## Ir2FeNi (I-4m2)
r²SCAN results
average DOS within approximately ±0.2 eV of the Fermi level: 0.837 states/eV per atom
⟨vF⟩: 2.747 10⁵ m/s
spin polarisation in the vicinity of the Fermi level: 5.10 %
maximum atom-resolved spin moment: 3.160 μ_B

## CdPb2Zn2Se5 (R3m)
HSE06 results
calculated band gap Eg: 1.49 eV

## ScNbO4 (I41/a)
PBEsol results
V/N: 10.8 Å3/atom

## TaAu2 (I4/mmm)
LDA results
V/N: 16.7 Å3/atom

## SnCdSeTe (Pmn21)
rVV10 results
average DOS within approximately ±0.2 eV of the Fermi level: 0.286 states/eV per atom
G_VRH: 19.65 GPa
VRH Young's modulus: 51.06 GPa
Poisson's ratio (Voigt–Reuss–Hill average): 0.299

## beta-indium(I) chloride
r²SCAN results
remark: without LO-TO splitting
maximum zone-center phonon frequency (no LO-TO splitting): 134 cm^-1

## D022 TaPd3 (I4/mmm), +2.4% uniaxial strain along [100]
r²SCAN results
unit-cell parameter c: 7.969 Å
ρ: 13.60 g/cm^3
mean nearest-neighbour distance: 2.761 Å
shortest Ta–neighbor distance in the first coordination shell: 2.758 Å
maximum distance from Ta to its first-shell neighbors: 2.829 Å
mean strain normal to the load axis: -0.883 %
measured: unstrained TaPd3 (D022, I4/mmm): a = 3.88, c = 7.978 Å

## Zr2PdAuCu2In2 (P-4m2)
r²SCAN results
ρ: 9.978 g/cm^3
mean nearest-neighbour distance: 2.821 Å
a-axis length: 4.610 Å
unit-cell parameter c: 6.598 Å
average nearest-neighbor distance at the 8-coordinate Au site: 2.856 Å

## IrRhZnAl (F-43m), -2.4% biaxial strain in the (110) plane
HSE06 results
calculated band gap Eg: 0.00 eV

## Sn4SSeTe2 (R3m), at 3 GPa
HSE06 results
calculated band gap Eg: 0.00 eV

## Ga5Sb2As3 (Cm)
r²SCAN results
V/N: 25.1 Å3/atom

## HfPt (Cmcm), on the lattice of TiPt
HSE06 results
average DOS within approximately ±0.2 eV of the Fermi level: 0.389 states/eV per atom
⟨vF⟩: 4.423 10⁵ m/s

## fluorite calcium fluoride
PBEsol0 results
V/N: 13.2 Å3/atom
measured: volume 13.50 Å³/atom (100 K, diffraction)

## Li2MgZnH6 (R3)
PBEsol results
lowest optical phonon frequency at Γ (imaginary shown as negative): 143.8 cm^-1
one-third of the trace of the high-frequency dielectric tensor: 5.118
static refractive index n(0) averaged over directions: 2.262
double refraction (ne − no): 0.039

## In5AlAs2Sb4 (P3m1)
MACE-MPA-0 (machine-learned potential) results
elastic tensor component C44: 15.28 GPa
Poisson's ratio (Voigt–Reuss–Hill average): 0.314
estimated Vickers hardness (empirical correlation): 2.785 GPa
polycrystalline P-wave velocity: 3.603 km s⁻¹
transverse sound velocity vt of the polycrystalline aggregate: 1.877 km s⁻¹
Debye temperature from elastic constants: 195.5 K

## V4WRu (Cmmm), -3% biaxial strain in the (001) plane
PET-MAD-S 1.6 (machine-learned potential) results
remark: without LO-TO splitting
maximum zone-center phonon frequency (no LO-TO splitting): 345 cm^-1

## In3Al2P4Sb (R3m)
r²SCAN results
V/N: 25.2 Å3/atom

## PdAuCuIn (Pmmm)
PBEsol results
lowest optical phonon frequency at Γ (imaginary shown as negative): 77.12 cm^-1
electron-phonon coupling constant λ: 0.316
average distance an electron travels between collisions at room temperature: 14.54 nm

## PbBr2 (P3m1)
HSE06 results
calculated direct gap Eg,dir: 3.458 eV
measured: PbBr2 (Pnma): band gap 4.1 eV (8 K, two-photon excitation spectroscopy)

## PbMgCd2TeSSe2 (P1)
r²SCAN results
calculated band gap Eg: 1.75 eV

## Hf2SnVO8 (Cmm2)
HSE06 results
remark: doubtful
orientationally averaged effective hole mass (harmonic average): 2.228 mₑ

## SrMgCu2As2 (P-3m1)
PBEsol results
ρ: 5.789 g/cm^3
mean nearest-neighbour distance: 2.596 Å
a-axis length: 4.148 Å
unit-cell parameter c: 7.484 Å
average nearest-neighbor distance at the 12-coordinate Mg site: 2.846 Å

## RuCoAl2 (Cmmm)
r²SCAN results
average DOS within approximately ±0.2 eV of the Fermi level: 0.520 states/eV per atom

## Ga2CO (I-42d)
PBEsol results
elastic tensor component C13: 117.8 GPa
elastic tensor component C33: 240.9 GPa
elastic tensor component C44: 109.5 GPa
Poisson's ratio (Voigt–Reuss–Hill average): 0.285
polycrystalline P-wave velocity: 6.641 km s⁻¹
transverse sound velocity vt of the polycrystalline aggregate: 3.639 km s⁻¹

## Mg4RhNi (P4/mmm)
r²SCAN results
ρ: 4.287 g/cm^3
mean nearest-neighbour distance: 2.649 Å
a-axis length: 3.135 Å
unit-cell parameter c: 10.20 Å
average nearest-neighbor distance at the 8-coordinate Ni site: 2.645 Å

## Sr2TiRuO6 (I4/m)
r²SCAN results
ΔHf: -2.77 eV atom⁻¹

## Ni2InSn (P63/mmc)
PBEsol results
elastic tensor component C33: 165.2 GPa
elastic tensor component C44: 52.97 GPa
Poisson's ratio (Voigt–Reuss–Hill average): 0.316
polycrystalline P-wave velocity: 4.667 km s⁻¹
transverse sound velocity vt of the polycrystalline aggregate: 2.419 km s⁻¹
Debye temperature from elastic constants: 321.8 K

## Ti3Rh (Pm-3m)
r²SCAN results
V/N: 15.9 Å3/atom

## PdNi2Sn4 (R-3m), at 12 GPa
r²SCAN results
change in cell volume: -8.352 %

## Ru2NiPtO8 (Immm)
PBEsol results
magnetic moment: 0.11 μ_B/atom

## YAu4Ag2 (I4/mmm)
PBEsol results
ΔHf: -0.38 eV atom⁻¹

## PdNiSi4 (R-3m)
r²SCAN results
ΔHf: -0.22 eV atom⁻¹